DFT results

We ran SOGGA on the Rh₄FeSi₂(0001) surface (R3̄m) (13.3-Å-thick slab) and found that its calculated band gap is 0.0 eV.
When a Zn dopant on a Ga site (Zn_Ga) in GaCuAu₂Sc₄ (R3̄m) (substituted fraction x = 1/4) is calculated with HISS, the density of states within about 0.4 eV of the Fermi level is 0.442 states/eV per atom.
When ZrTiAu2In4 (Cmmm) is calculated with SOGGA, the calculated band gap is 0.0 eV.
When a neutral Ni vacancy (V_Ni) (site 5 of 5) in Ni₁₄FeMo (P4/mmm) (pure-element reservoirs, 32-atom supercell) is calculated with MACE-MPA-0 (machine-learned potential), the defect formation energy is 1.7 eV.
We ran r2SCAN+rVV10 on the ZnK₄Sb₂(112̄0) surface (R3̄m) (11.9-Å-thick slab) and found that its surface energy is 0.3 J/m².
We ran vdW-DF3-opt2 on a nanosheet of Re₂SSe₂Te (P1̄) (layer number N = 1) and found that its electron affinity is 4.1 eV.
We ran GGA-PBEsol on Zn substituting for Sn in IrSn2 (Fm-3m) (1 in 16) (remark: doubtful) and found that its substitution energy is 0.5 eV.
We ran AM05 on P substituting for O (3-fold site) in YSeO3F (P21/c) (1 in 12) and found that its net spin moment of the cell is 1 μB and its largest spin moment on one atom is 0.349 μB.
When Ca4AlGa3O10 (C2) is calculated with GGA-PBEsol, the mean electron mass is 0.37 electron masses.
When an Au dopant on an Ir site (Au_Ir) in IrTiSi (Pnma) (substituted fraction x = 1/8) is calculated with GGA-PBEsol, the density of states within about 0.4 eV of the Fermi level is 0.634 states/eV per atom.
We ran GGA-PBEsol on the (110) surface of TaW2Mo4 (I4mm) (6.7 Å film) and found that its surface energy is 3.4 J/m².
When the Mo₆V(0001) surface (R3̄m) (6.3-Å-thick slab) is calculated with HSE, the calculated band gap is 0.0 eV.
When the SrBaNCl(112̄0) surface (R3m) (3.9-Å-thick slab) is calculated with HSE12s, the electron affinity is 1.2 eV.
We ran optB88-vdW on an In dopant on a Si site (In_Si) in Y₆Si₂SbTe₃ (P1̄) (substituted fraction x = 1/6) and found that its density of states within about 0.4 eV of the Fermi level is 0.302 states/eV per atom.
We ran HSE on a Hg dopant on a Tl site (Hg_Tl) (site 1 of 2) in Tl₂ScSbTe₄ (P2/m) (substituted fraction x = 1/8) (remark: doubtful: it includes the strain energy of another functional's geometry) and found that its substitution energy is 0.9 eV.
We ran r²SCAN on the Ni₂CoRu(101̄0) surface (R3̄m) (5.1-Å-thick slab) and found that its net moment is 1.0 μB per atom.
When the MoScO₂(101̄0) surface (R3̄m) (4.4-Å-thick slab) is calculated with HSE, the calculated band gap is 0.0 eV.
We ran HISS on the In₆TiSc₅(001) surface (Immm) (13.3-Å-thick slab) and found that its net moment is 0.2 μB per atom.
When a Si dopant on a C site (Si_C) in ZnTa₄C₂P (P6̄m2) (substituted fraction x = 1/8) is calculated with r²SCAN, the substitution energy is 3.3 eV.
When a neutral Ag-on-Sn antisite in Ag2CuSnSe4 (I-42m) (32-atom cell) is calculated with r²SCAN, the density of states within about 0.4 eV of the Fermi level is 0.564 states/eV per atom.
When a Co dopant on a Ni site (Co_Ni) in InNi₄Zr (F4̄3m) (substituted fraction x = 1/16) is calculated with r2SCAN+rVV10, the substitution energy is 0.5 eV.
We ran r2SCAN+rVV10 on the Zn₅Pd₆Fe(100) surface (C2/m) (19.6-Å-thick slab) and found that its density of states within about 0.2 eV of the Fermi level is 0.383 states/eV per atom, its spin polarisation near the Fermi level is -26.52 % and its largest spin moment on one atom is 3.384 μB.
We ran GGA-PBEsol on HfTiO4 (P2/c) (remark: doubtful: the cells may differ in a second way, such as a distortion that only some of them made, so their differences needn't come from the stated change) and found that its energy of formation is -3.4 eV per atom. In the lab, HfTiO4 (orthorhombic alpha-PbO2 type, disordered, Pbcn) shows a formation enthalpy of -2034 kJ/mol (powder, 298 K, oxide-melt solution calorimetry with tabulated oxide enthalpies).
When Ir₄W₃V (Imm2) is calculated with GGA-PBEsol (remark: doubtful: the cell and its end members may not have kept one structure), the energy of mixing from VIr and WIr in the Cmmm structure is 20.77 meV/atom.
When GaCu₂RuSc₄ (R3̄m) is calculated with GGA-PBEsol, the volume is 17 Å³ per atom.
When the Lu₂MgGe₂(100) surface (P4/mbm) (14.1-Å-thick slab) is calculated with LDA, the work function is 3.5 eV.
When a Ge dopant on a N site (Ge_N) (site 3 of 5) in In₃Sc₃Y₂N₈ (C2/m) (substituted fraction x = 1/16) is calculated with LDA (remark: doubtful: the moment doesn't fit the electron count, so bands are partly filled on this k-mesh), the net spin moment of the cell is 0.620 μB and the largest spin moment on one atom is 0.313 μB.
We ran r²SCAN on the Co₅Fe(010) surface (Cmmm) (15.8-Å-thick slab) and found that its mean distance to the nearest neighbour is 2.461 Å, its distance between the film's outermost nuclei is 14.20 Å and its shortest distance between two atoms is 2.434 Å.
We ran r²SCAN on Al₃Co₂NbTi₂ (Pmm2) and found that its lattice constant a is 4.074 Å, its lattice constant b is 4.085 Å and its lattice constant c is 7.020 Å.
When the NiPd₃Fe₄(010) surface (C2/m) (4.1-Å-thick slab) is calculated with r²SCAN, the work function is 4.3 eV.
When a neutral Te vacancy (V_Te) (site 1 of 5) in Hg₄Cd₂STe₅ (P3m1) (pure-element reservoirs, 36-atom supercell) is calculated with GGA-PBEsol (remark: doubtful: the cell, or its vacuum, may be too small for this result), the defect formation energy is 1.5 eV.
When the Al₃CoRh₂(101) surface (P4/mmm) (11.1-Å-thick slab) is calculated with LDA (remark: doubtful: it includes the strain energy of another functional's geometry), the surface energy is 3.0 J/m².